DFT results

CrCu4F15 (space group C2/c) by r2SCAN+U → calculated energy gap 0.71 eV
CuI5TeW3 (space group P-1) by r2SCAN+rVV10 → formation energy -0.14 eV per atom
Li5FeN2 (space group Immm) by r2SCAN → magnetization M 0.38 μB/atom
CuHgPS4 (space group I-4) by r2SCAN+rVV10 → volumetric mass density 4.99 g cm⁻³, decomposition energy ΔEd (compound minus competing phases) -4 meV/atom, cohesive energy per atom 3.27 eV per atom
Tl2SbAsO6 (space group P-31c) by r2SCAN+rVV10 → elastic shear modulus 28 GPa, Young's modulus (Y) 70 GPa
HfPbSe3 (space group P2_1/m) by HSE06 → calculated energy gap 1.07 eV
Cr2CoB2 (space group Immm) by r2SCAN → K0 238 GPa
F2O2PTl (space group P2_1/m) by rev-vdW-DF2 → magnetization M 0.00 μB/atom
Li2(OH)Cl (space group Pmma) by r2SCAN+rVV10 → magnetization M 0.00 μB/atom
EuB2OF6 (space group P-1) by r2SCAN+rVV10 (remark: the magnetic order is undecided) → magnetization M 0.70 μB/atom
BeF2 (space group I-43m) by r2SCAN → V/N 16.0 Å³ per atom [measured: volume 17.24 Å³/atom (diffraction)]
CoO5Sr3 (space group P6_3mc) by r2SCAN+U → volumetric mass density 4.84 g cm⁻³, decomposition energy ΔEd (compound minus competing phases) 110 meV/atom
RbP2N3S (space group Pma2) by r2SCAN+rVV10 → calculated energy gap 3.08 eV
BaAgCuS2 (space group I-4m2) by r2SCAN → volumetric mass density 5.89 g cm⁻³, decomposition energy ΔEd (compound minus competing phases) 94 meV/atom, cohesive energy per atom 3.95 eV per atom
Au2Ga2MgSn (space group P4_2/nnm) by r2SCAN → formation energy -0.29 eV per atom
B3Na2O (space group I4/mmm) by r2SCAN+rVV10 → volumetric mass density 2.62 g cm⁻³, decomposition energy ΔEd (compound minus competing phases) 34 meV/atom, cohesive energy per atom 4.87 eV per atom
CoNi5Pt (space group Cm) by r2SCAN → volumetric mass density 11.45 g cm⁻³, decomposition energy ΔEd (compound minus competing phases) 17 meV/atom, cohesive energy per atom 4.85 eV per atom, DOS at the Fermi level 1.01 per eV per atom
K9I8 (space group P-3m1) by r2SCAN+rVV10 → V/N 45.5 Å³ per atom
F4IKO (space group P1) by HSE06 → calculated energy gap 6.60 eV
AgSbTe (space group Pnma) by r2SCAN+rVV10 → formation energy -0.01 eV per atom
Fe3LaSi2 (space group Imma) by PBE → V/N 14.8 Å³ per atom
zincblende MgTe by HSE06 → calculated Eg (direct) 3.28 eV, bandgap calculated with spin–orbit coupling (SOC) 2.99 eV, volumetric mass density 3.73 g cm⁻³, decomposition energy ΔEd (compound minus competing phases) -505 meV/atom [measured: band gap 3.5 eV (quoted in the Experimental column of Table 1); MgTe (wurtzite, P63mc): density 3.85 g/cm³]
CoMn2Ni (space group Imm2) by r2SCAN → volumetric mass density 7.79 g cm⁻³, decomposition energy ΔEd (compound minus competing phases) 115 meV/atom, cohesive energy per atom 4.10 eV per atom, DOS at the Fermi level 0.55 per eV per atom
B12Cr2V3 (space group R-3m) by r2SCAN → V/N 7.9 Å³ per atom